DFT results

| compound | symmetry | system | measured | method | calculated band gap [eV] |
|---|---|---|---|---|---|
| YV2Ga2 | I4/mmm | at 20 GPa | - | DFT-r2SCAN | 0.00 |
| Al2Ge2O7 | C2/m | - | - | DFT-HSE06 | 5.70 |
| AgLiAu6 | Cmmm | +1.5% uniaxial strain along [010] | - | DFT-PBEsol | 0.00 |
| NaBrF2 | P6_3/mmc | - | - | DFT-HSE06 | 3.29 |
| NiSn4 | I4/mmm | -1.2% biaxial strain in the (001) plane | - | DFT-r2SCAN | 0.00 |
| Hg3Se2S | Cm | - | - | DFT-PBEsol | 0.00 |
| ordered Hf0.5Zr1.5Ag | P4mm | - | - | DFT-r2SCAN | 0.00 |
| Pd5In | P-6m2 | on the lattice of Ag5In | - | optPBE-vdW | 0.00 |
| NaSnAs | P3m1 | - | NaSnAs (P63mc): band gap = 0.65 eV (powder, diffuse reflectance) | vdW-DF | 0.33 |
| Al2InLi3Te6 | I-4 | - | - | optB88-vdW | 1.89 |
| GaKGeSe3S | P1 | - | - | DFT-HSE06 | 3.22 |
| ordered Zn0.5Cd0.5Cu2O3 | Pmm2 | - | - | AM05 | 0.00 |
| Li2HgSnSeTe3 | Cm | +0.8% uniaxial strain along [010] | - | DFT-HSE06 | 1.23 |
| IrVO4 | Cmmm | - | - | DFT-PBEsol | 0.00 |
| AlPd2Ta | P4/mmm | - | - | DFT-HSE06 | 0.00 |
| ordered K0.25Rb0.75MgBi | I4mm | - | - | DFT-HSE06 | 0.88 |